Computed values

SevenNet-0 (machine-learned potential) run on Cd1 Cu1 Mg2 (Fm-3m) finished: V/N = 18.3 Å^3/atom
DFT (PBE) run on P1 Ta1 (P63/mmc), at a pressure of 2.5 GPa finished: V/N = 15.6 Å^3/atom
DFT (r2SCAN) run on Bi1 Ge1 Sb1 Te4 (C2/m) finished: V/N = 30.8 Å^3/atom
DFT (PBEsol) run on Mg1 O3 Zn2 (P3m1), biaxially strained by -1.5% in the (10-10) plane finished: V/N = 11.7 Å^3/atom
DFT (PBE) run on NaVO2 (C2/m) finished: V/N = 10.6 Å^3/atom
DFT (r2SCAN) run on Mo1 P1 (P63/mmc), at a pressure of 10 GPa finished: V/N = 13.9 Å^3/atom; vs experiment: Mo1 P1 (P-6m2) at ambient pressure: volume 14.35 Å³/atom (diffraction)
BLYP run on WO3 (Pm-3m), -0.75% biaxial strain in the (001) plane finished: V/N = 14.3 Å^3/atom; vs experiment: unstrained WO3 (P21/c): volume 13.22 Å³/atom (diffraction)
r2SCAN+D4 run on simple cubic Sb, optimized from Pm-3m input geometry finished: V/N = 29.0 Å^3/atom; vs experiment: volume 31.55 Å³/atom (diffraction)
SevenNet-0 (machine-learned potential) run on Pt2Ga3 (P-3m1) finished: V/N = 17.0 Å^3/atom; vs experiment: volume 15.95 Å³/atom (diffraction)
RPBE run on wurtzite BP (P63mc), [11-20] axis strained uniaxially by +3% finished: V/N = 12.4 Å^3/atom; vs experiment: unstrained BP (F-43m): volume 11.68 Å³/atom (diffraction)
CHGNet 0.3.0+D3(BJ) (machine-learned potential) run on Br4 Si1 (P21/c), at a pressure of 1.5 GPa finished: V/N = 27.7 Å^3/atom; vs experiment: Br4 Si1 (P21/c) at ambient pressure: volume 33.91 Å³/atom (147 K, diffraction)
vdW-DF-cx run on Ge1 Mg6 Si1 Sn1 (Imm2) finished: V/N = 23.0 Å^3/atom
DFT-LDA run on ordered Cd3As1.5P0.5 (R-3m) finished: V/N = 24.4 Å^3/atom
PET-OMat-S (machine-learned potential) run on Mn2 Ni5 Pt1 (Cmmm) finished: V/N = 11.9 Å^3/atom
MACE-MPA-0+D3(BJ) (machine-learned potential) run on S10 Sn4 Zr1 (P-3m1) finished: V/N = 22.0 Å^3/atom
DFT (PBEsol) run on LuRu3B2 (P6/mmm), +3% biaxial strain in the (0001) plane finished: V/N = 13.2 Å^3/atom; vs experiment: unstrained LuRu3B2 (P6/mmm): volume 12.88 Å³/atom (diffraction)